Calculated properties

ZnCdSSe in #186 by DFT-PBEsol -> computed band gap 1.1 eV; vs observed: Cd0.5Zn0.5S0.5Se0.5 (wurtzite, P63mc): band gap 2.45 eV (film, 300 K, optical transmission)
ReFe2Si in Fm-3m by DFT (LDA) -> computed band gap 0.0 eV
CSe₂ in #60 by DFT (LDA) -> computed band gap 2.4 eV
MgAu2SiSe4 in I-42m by r2SCAN0 -> computed band gap 1.8 eV
Ga₃Fe in #136, uniaxial strain ε = +1.5% along [100] by ωB97X -> computed band gap 4.8 eV
Sn4S3Te in Cmmm, at 8 GPa by r2SCAN+rVV10 -> computed band gap 0.0 eV
ScHf₂Mg₂ in #139, keeping the Mg₂Hf₂Ti lattice by v2-sregTM -> computed band gap 0.0 eV
wolframite-type MoNiO₄ in #13, ε_biax = -1% in the (001) plane by DFT-HSE06 -> computed band gap 3.0 eV; vs observed: unstrained MoNiO4 (P2/c): band gap 1.7 eV (polycrystal, 295 K, optical reflectance edge)